Simulation summary

At the r2SCAN level, MgSe$_{3}$Zn$_{2}$ [#44] shows a volume of 23.9 Å³/atom.

At the r2SCAN level, BNb$_{4}$ [#63] shows a volume of 15.4 Å³/atom.

According to r2SCAN, Be$_{2}$C$_{3}$MgN$_{6}$ [#165] has a volume of 11.4 Å³/atom.

According to r2SCAN, TiW6Fe [R-3m] has a volume of 15.4 Å³/atom.

According to r2SCAN+rVV10, LaO$_{5}$W [#65] has a volume of 12.6 Å³/atom.

According to r2SCAN, Nb4B3C2 [Cmcm] has a volume of 10.6 Å³/atom. As measured, it has a volume of 10.55 Å³/atom (diffraction).

According to r2SCAN+rVV10, O$_{7}$Ru$_{2}$W [#14] has a volume of 11.0 Å³/atom.

According to r2SCAN, Gd$_{2}$O$_{5}$Ta [#8] has a volume of 14.0 Å³/atom.

At the r2SCAN level, Y2IrO5 [R-3m] shows a volume of 12.2 Å³/atom.

According to r2SCAN, Cr$_{3}$Si$_{5}$Zr$_{2}$ [#15] (NSP calculation) has a volume of 14.3 Å³/atom.

At the r2SCAN level, Ag$_{5}$Au$_{3}$Si$_{2}$ [#63] shows a volume of 18.2 Å³/atom.

At the r2SCAN level, Ca$_{2}$ClFO [#119] shows a volume of 18.6 Å³/atom.